DFT results

ScBN2 (No. 160), at the lattice parameters of InBN2; HSE06; theoretical energy gap 3.51 eV
Ca2TiCrO6 (No. 123); PET-OMat-S (machine-learned potential); mean atomic volume 11.4 Å³ per atom
silica (No. 180), at 10 gigapascals; TPSS; mean atomic volume 13.1 Å³ per atom; vs experiment: SiO2 (P6222) at ambient pressure: volume = 13.23 Å³/atom (diffraction)
Ag3Cu2In (No. 187); PBE; mean atomic volume 17.0 Å³ per atom
In2ScAlN4 (No. 6); PBEsol; ⟨d_NN⟩ (Sc site, 4-fold coordination) 2.095 Å
Lu2HfSiO7 (No. 8); PBE; theoretical energy gap 4.42 eV
blue gold (AuIn2), +1% equibiaxial strain in (001), other strain components zero; PBEsol+D3(BJ); electronic density of states near the Fermi level (within about 0.2 eV) 0.343 states/eV per atom; average band velocity magnitude at E_F 11.40 10⁵ m/s; energy relative to the unstrained structure 2.518 meV/atom; mean in-plane stress σ_∥ (positive = tensile) 1.774 GPa
IrSi2 (Fm-3m), +2.4% uniaxial strain along [001]; optB88-vdW; theoretical energy gap 0.00 eV